## FeB-type titanium monosilicide in Pnma, (0 0 1) face, 7.5 Å film
WC results
workfunction: 4.10 eV

## YB6 in Pm-3m, (111) surface, 11.8 Å film
r2SCAN meta-GGA results
workfunction: 4.25 eV
experiment: YB6 (Pm-3m): work function = 2.22 eV (extrapolated to 0 K; increases linearly with temperature, thermionic emission)

## Co2Cu3 in Immm, (0 0 1) face, 18.9 Å film
DFT-LDA results
workfunction: 4.13 eV

## GST in Cm, (0 1 0) face, 9.2 Å film
WC results
workfunction: 4.64 eV
experiment: Ge2Sb2Te5 (metastable rock salt, Fm-3m): work function = 5.1 eV (film, (111) face, laser photoemission)

## S5SeW3, neutral W vacancy (V_W) (next to 4 S and 2 Se) in a sheet, 27-atom cell
HSE06 hybrid DFT results
remark: doubtful
workfunction: 5.43 eV

## Al3CuIrNi in P4mm, (1 1 0) face, 8.4 Å film
BLYP results
workfunction: 4.23 eV

## titanium, slab model of the (10-10) surface, about 13 Å thick, with Ta for the outermost Ti
r2SCAN meta-GGA results
workfunction: 4.02 eV

## NiW in P4/mmm, (1 1 0) face, 9.4 Å film
DFT (PBEsol) results
workfunction: 4.49 eV

## GaSiTh in I-4m2, (1 0 0) face, 4.2 Å film
r2SCAN+D3(BJ)-ATM results
workfunction: 3.64 eV

## CHfTi in Cmmm, (0 1 0) face, 3.8 Å film
DFT (PBEsol) results
workfunction: 3.82 eV

## costibite cobalt antimony sulfide, (0 1 0) face, 9.6 Å film
DFT (PBEsol) results
workfunction: 4.31 eV

## IrAl, (110) film, about 11 Å thick, with Pt for the outermost Al
DFT (PBE) results
workfunction: 5.60 eV

## MnP-type cobalt monophosphide, (1 0 0) face, 10.0 Å film
DFT-LDA results
workfunction: 5.14 eV

## TiTaRu2 in P4/mmm, (110) surface, 6.5 Å film
DFT (PBE) results
workfunction: 4.66 eV

## C49 TiSi2 in Cmcm, (100) surface, 8.9 Å film
r2SCAN meta-GGA results
workfunction: 4.57 eV
experiment: TiSi2 (Fddd): work function = 4.1 eV

## IrNiGaBi in Pmn21, (100) surface, 3.9 Å film
DFT-LDA results
workfunction: 4.18 eV

## W5Mo in Cmmm, (010) surface, 4.5 Å film
DFT (PBEsol) results
workfunction: 4.65 eV

## Au2Ni3Sn2 in C2/m, (0 0 1) face, 15.1 Å film
DFT (PBE) results
workfunction: 4.36 eV

## WC-type tungsten mononitride, (11-20) face, 7.2 Å film
DFT (PBE) results
workfunction: 4.53 eV
experiment: WN (phase not stated): work function = 5 eV

## CN3Ti4 in P4/mmm, (1 1 0) face, 4.2 Å film
DFT (PBEsol) results
workfunction: 2.93 eV

## HfN2Zr in I41/amd, (0 0 1) face, 4.6 Å film
rev-vdW-DF2 results
workfunction: 3.06 eV

## nickel trialuminide in R-3m, (11-20) face, 5.7 Å film
DFT (PBE) results
workfunction: 4.26 eV

## thallium in P63/mmc, (11-20) face, 10.3 Å film
r2SCAN meta-GGA results
workfunction: 3.68 eV
experiment: Tl (P63/mmc): work function = 3.8 eV (photoelectric)

## beta-iron monoboride, (0 0 1) face, 7.9 Å film
DFT (PBEsol) results
workfunction: 4.84 eV
experiment: FeB (Pnma): work function = 3.6 eV

## Nb2AsP in Imm2, (010) surface, 8.5 Å film
r2SCAN meta-GGA results
workfunction: 4.64 eV

## Al4Ni3 in C2/m, (0 0 1) face, 9.1 Å film
vdW-DF-cx results
workfunction: 4.27 eV

## tantalum disulfide, ultrathin sheet
DFT (PBEsol) results
workfunction: 5.16 eV

## Se3Te5Ti2Zr2, ultrathin sheet
DFT (PBEsol) results
remark: doubtful
workfunction: 4.97 eV

## Heusler Co2MnGa in Fm-3m, (110) surface, 8.0 Å film
DFT (PBEsol) results
workfunction: 4.76 eV

## rocksalt manganese(II) oxide, (1 1 0) face, 9.4 Å film
DFT (PBE) results
remark: not the ground state
workfunction: 3.44 eV

## niobium nitride in I41md, (1 1 0) face, 4.1 Å film
DFT (PBE) results
workfunction: 2.88 eV
experiment: NbN (phase not stated): work function = 3.92 eV

## potassium hexachloromolybdate(IV) in Fm-3m, (1 1 1) face, 16.8 Å film
DFT (PBEsol) results
workfunction: 5.14 eV